formula, space group, case, method, remark, result, experiment
GeY2S4, I-4m2, +1.5% uniaxial strain along [001], HSE06@PBE, -, computed band gap 1.9 eV, -
MnZnCl2Br2, C2/m, on the lattice of MnNiCl2Br2, r2SCAN0, -, computed band gap 5.0 eV, -
AgAu2Sb, P-6m2, -, PET-OMat-S (machine-learned potential), -, Voigt–Reuss–Hill shear modulus 10.79 GPa; Hill-averaged Young's modulus 31.06 GPa; second-order elastic constant C11 88.75 GPa; second-order elastic constant C12 84.27 GPa; second-order elastic constant C13 70.30 GPa; second-order elastic constant C33 141.4 GPa, -
VLi3O4, Pmn2_1, -, RPBE, -, mean atomic volume 12 A^3/atom, volume 10.65 Å³/atom (diffraction)
pyrite-type TiO2, Pa-3, -, PBEsol, -, formation energy -2.9 eV/atom, TiO2 (phase not stated): formation enthalpy -944 kJ/mol (298 K)
LiSi2C4, Amm2, -, PET-OMAD-S (machine-learned potential), -, mean atomic volume 12 A^3/atom, -
BiSbTe3, R3m, -0.75% biaxial strain in the (0001) plane, CHGNet 0.3.0+D3(BJ) (machine-learned potential), without LO-TO splitting, highest-frequency Γ mode without LO–TO splitting 136 cm-1, "unstrained BiSbTe3 (alloy, R-3m): highest zone-centre phonon 155.5 cm⁻¹ (Raman)"
Sn4S5Se3, Cm, -, MACE-MPA-0+D3(BJ) (machine-learned potential), -, formation energy -0.5 eV/atom, -
GaY3N4, Cmmm, on the lattice of Y3InN4, HSE06@PBE, -, computed E_g (direct) 1.771 eV, -
TiSe2, -, 2D sheet, GFN1-xTB (tight binding), without LO-TO splitting, highest-frequency Γ mode without LO–TO splitting 242 cm-1, -
WGeSi, I4mm, -3.6% uniaxial strain along [110], LAK, -, density of states N(E) averaged over approximately E_F ± 0.2 eV 0.108 states/eV per atom, -
ZrHfCo4Si4, C2/m, +1.5% uniaxial strain along [001], LDA, -, density of states N(E) averaged over approximately E_F ± 0.2 eV 0.580 states/eV per atom, -